Computed values

At the r2SCAN meta-GGA level, CsCl-type nickel monoaluminide shows a near-Fermi-level density of states (DOS, window half-width ≈ 0.4 eV) of 0.430 states/eV per atom, a shear modulus (VRH average) of 86.23 GPa, an aggregate Young's modulus Y (VRH) of 222.7 GPa, a C11 of 237.6 GPa, a C12 of 147.8 GPa and a C44 of 133.3 GPa. Experimentally, it has a shear modulus of 76 GPa, a Young's modulus of 206 GPa (B2), a C11 of 211.5 GPa (single crystal), a C12 of 143.2 GPa (single crystal) and a C44 of 112 GPa (B2, single crystal, 298 K).

According to HSE12s, AlB2-type tantalum diboride has a near-Fermi-level density of states (DOS, window half-width ≈ 0.4 eV) of 0.293 states/eV per atom.

At the r2SCAN+rVV10 level, Zr4TaAl (Amm2) shows a near-Fermi-level density of states (DOS, window half-width ≈ 0.4 eV) of 0.984 states/eV per atom.

According to DFT-LDA, Pd1 Ta1 (#129) has a near-Fermi-level density of states (DOS, window half-width ≈ 0.4 eV) of 0.640 states/eV per atom.

At the DFT-LDA level, ZrZn5 (P2/m) shows a near-Fermi-level density of states (DOS, window half-width ≈ 0.4 eV) of 0.397 states/eV per atom.

At the r2SCAN meta-GGA level, hcp aluminum shows a near-Fermi-level density of states (DOS, window half-width ≈ 0.4 eV) of 0.380 states/eV per atom, a direction-averaged Drude plasma frequency of 12.70 eV, an in-plane Drude plasma frequency of 12.32 eV, a ħω_p,c of 13.43 eV, a ρ0λ averaged over transport directions of 4.989 10⁻¹⁶ Ω m² and a basal-plane resistivity scaling figure of merit (ρ0λ) of 5.267 10⁻¹⁶ Ω m². Experiment gives Al (Fm-3m) a plasma energy of 14.8 eV, a plasma energy of 12.5 eV (Drude fit to optical data) and a product of resistivity and mean free path of 7.6 10⁻¹⁶ Ω m² (single crystal, by Fuchs' model, residual resistivity against thickness).

At the DFT (PBEsol) level, Fe1 Mn1 Ni4 (#47) (remark: doubtful: it relaxed to a cell whose proportions differ from the given one's by over 8%) shows a near-Fermi-level density of states (DOS, window half-width ≈ 0.4 eV) of 1.334 states/eV per atom, a DOS spin polarization near EF of 10.33 %, a highest phonon frequency at q = 0 for the cell used in the calculation of 308.6 1/cm and a maximum site-projected spin moment of 2.641 Bohr magnetons.

At the r2SCAN meta-GGA level, Al1 Ga2 Mn6 Si3 (#71) shows a near-Fermi-level density of states (DOS, window half-width ≈ 0.4 eV) of 0.457 states/eV per atom, a DOS spin polarization near EF of -24.40 % and a maximum site-projected spin moment of 2.619 Bohr magnetons.

According to DFT-LDA, Nb3S2 (I4/mmm) has a near-Fermi-level density of states (DOS, window half-width ≈ 0.4 eV) of 0.567 states/eV per atom.

At the optB88-vdW level, Sn2Ge3 (Imm2) shows a near-Fermi-level density of states (DOS, window half-width ≈ 0.4 eV) of 0.131 states/eV per atom.

According to HSE06 hybrid DFT, ordered CaAuAgSi1.5Ge0.5 (#5) has a near-Fermi-level density of states (DOS, window half-width ≈ 0.4 eV) of 0.243 states/eV per atom and an energy of mixing ΔE_mix (reference states: CaAuAgGe2 and CaAuAgSi2, both in space group I-4m2) of 0.354 meV per atom.

According to DFT-LDA, Mg1 Rh1 (#166) has a near-Fermi-level density of states (DOS, window half-width ≈ 0.4 eV) of 0.757 states/eV per atom.

According to HSE06 hybrid DFT, Lu5ScBi3Te3 (Cm) has a near-Fermi-level density of states (DOS, window half-width ≈ 0.4 eV) of 0.388 states/eV per atom and an energy of mixing ΔE_mix (reference states: Sc2BiTe and Lu2BiTe, both in space group R-3m) of 1.399 meV per atom.

According to HSE06 hybrid DFT, Al6 Nb1 Pt3 Ta2 (#65) has a near-Fermi-level density of states (DOS, window half-width ≈ 0.4 eV) of 0.358 states/eV per atom and a highest phonon frequency at q = 0 for the cell used in the calculation of 346.3 1/cm.

According to r2SCAN+rVV10, Pd1 V1 (#10) (remark: doubtful: the cells may differ in a second way, such as a distortion that only some of them made, so their differences needn't come from the stated change) has a near-Fermi-level density of states (DOS, window half-width ≈ 0.4 eV) of 0.926 states/eV per atom.

At the AM05 level, Mn9CoPt2 (P-3m1) (remark: not the ground state) shows a near-Fermi-level density of states (DOS, window half-width ≈ 0.4 eV) of 1.267 states/eV per atom, a DOS spin polarization near EF of 7.17 % and a maximum site-projected spin moment of 1.033 Bohr magnetons.